Computed values

ErPO4 (space group I41/amd); r2SCAN0; mean atomic volume 11.5 Å3/atom [experimental value: volume = 11.73 Å³/atom (diffraction)]
marcasite-type osmium diphosphide; HSEsol; mean atomic volume 14.3 Å3/atom [experimental value: volume = 14.64 Å³/atom (diffraction)]
Fe2MnSi (space group Fm-3m); OFR2; mean atomic volume 10.6 Å3/atom [experimental value: volume = 10.92 Å³/atom (diffraction)]
fergusonite samarium niobate; r2SCAN+D3; mean atomic volume 12.8 Å3/atom
orthorhombic BaHgS$_2$ (barium mercury sulfide) (space group Pmc2$_1$); optB88-vdW; mean atomic volume 28.2 Å3/atom [experimental value: volume = 27.86 Å³/atom (296 K, diffraction)]
C15 LaPt$_2$; vdW-DF-cx; mean atomic volume 19.5 Å3/atom [experimental value: volume = 19.58 Å³/atom (diffraction)]
alpha-silver gallium oxide (space group R$\bar{3}$m); PBE+D3; mean atomic volume 12.2 Å3/atom [experimental value: AgGaO2 (Pna21): volume = 13.59 Å³/atom (293 K, diffraction)]
rhombohedral Co$_3$Sn$_2$S$_2$ (cobalt tin sulfide) (space group R$\bar{3}$m); LAK; mean atomic volume 17.4 Å3/atom [experimental value: volume = 15.54 Å³/atom (diffraction)]
fcc cesium; r2SCAN+D4; mean atomic volume 123.1 Å3/atom [experimental value: Cs (Im-3m): volume = 111.66 Å³/atom (78 K, diffraction)]
cubic KTO; revPBE; mean atomic volume 13.3 Å3/atom [experimental value: volume = 12.69 Å³/atom (298 K, diffraction)]
tetragonal Na$_2$MnGe$_2$Se$_6$ (space group I4/mcm); r2SCAN0; mean atomic volume 27.6 Å3/atom [experimental value: volume = 26.19 Å³/atom (153 K, diffraction)]
cotunnite (lead(II) chloride); LAK; mean atomic volume 27.8 Å3/atom [experimental value: volume = 25.91 Å³/atom (diffraction)]
C15 ScCo$_2$; MS2; mean atomic volume 13.4 Å3/atom [experimental value: volume = 13.63 Å³/atom (diffraction)]
HoNiSb (space group F-43m); BEEF-vdW; mean atomic volume 21.5 Å3/atom [experimental value: volume = 20.74 Å³/atom (diffraction)]
CoGa3 (space group P42/mnm); MS2; mean atomic volume 15.1 Å3/atom [experimental value: volume = 15.60 Å³/atom (diffraction)]
thenardite-type cadmium orthosilicate; r2SCAN0; mean atomic volume 12.3 Å3/atom
monoclinic hafnia (space group P2$_1$/c); revPBE; mean atomic volume 12.0 Å3/atom [experimental value: volume = 11.53 Å³/atom (diffraction)]
cubic MnV$_2$O$_4$ (manganese vanadium oxide) (space group Fd$\bar{3}$m); r2SCAN+D3 (remark: D3 may have made this false); mean atomic volume 10.7 Å3/atom [experimental value: volume = 11.04 Å³/atom (diffraction)]
lacunar spinel GaV$_4$Se$_8$ (space group F$\bar{4}$3m); BLYP; mean atomic volume 22.2 Å3/atom [experimental value: volume = 20.02 Å³/atom (diffraction)]
C14 HfMn$_2$; PBE+D3; mean atomic volume 13.8 Å3/atom [experimental value: volume = 14.79 Å³/atom (diffraction)]
tetragonal bismuth copper oxyselenide (BiCuOSe) (space group P4/nmm); PBE+D3; mean atomic volume 17.0 Å3/atom
monoclinic copper(II) oxide; BEEF-vdW; mean atomic volume 11.5 Å3/atom [experimental value: volume = 10.13 Å³/atom (diffraction)]
tetragonal iron digermanide (FeGe$_2$) (space group I4/mcm); PET-OMATPES (a learned potential that was trained on r2SCAN), at its own relaxed structure and not DFT's; mean atomic volume 14.3 Å3/atom
β-digallium triselenide (space group Cc); r²SCAN; mean atomic volume 25.2 Å3/atom [experimental value: volume = 24.56 Å³/atom (diffraction)]
C40 niobium disilicide (space group P6$_2$22); vdW-DF-cx; mean atomic volume 14.5 Å3/atom [experimental value: volume = 14.60 Å³/atom (diffraction)]
monoclinic Tl$_2$BiP$_2$S$_7$ (space group C2/c); revPBE+D3 (remark: D3 may have made this false; it relaxed far from the starting structure); mean atomic volume 25.7 Å3/atom [experimental value: volume = 25.30 Å³/atom (175 K, diffraction)]
rock-salt TiC (space group Fm-3m); MACE-MPA-0 (a learned potential that was trained on PBE), at its own relaxed structure and not DFT's; mean atomic volume 10.2 Å3/atom [experimental value: volume = 10.13 Å³/atom (diffraction)]
CaBi2 (space group Cmcm); vdW-DF-cx; mean atomic volume 30.0 Å3/atom [experimental value: volume = 30.82 Å³/atom (diffraction)]
zvyagintsevite (Pd$_3$Pb); HSE; mean atomic volume 16.8 Å3/atom [experimental value: volume = 16.16 Å³/atom (diffraction)]
rhombohedral antimony arsenide (SbAs) (space group R3m); PBE+D3; mean atomic volume 25.1 Å3/atom [experimental value: SbAs (R-3m): volume = 25.35 Å³/atom (diffraction)]
spessartine garnet Mn$_3$Al$_2$Si$_3$O$_{12}$; RPBE; mean atomic volume 10.4 Å3/atom [experimental value: volume = 9.83 Å³/atom (293 K, diffraction)]
orthorhombic cesium tin triiodide (CsSnI$_3$) (space group Pnma); r²SCAN (remark: it relaxed far from the starting structure); mean atomic volume 47.3 Å3/atom [experimental value: volume = 43.59 Å³/atom (300 K, diffraction)]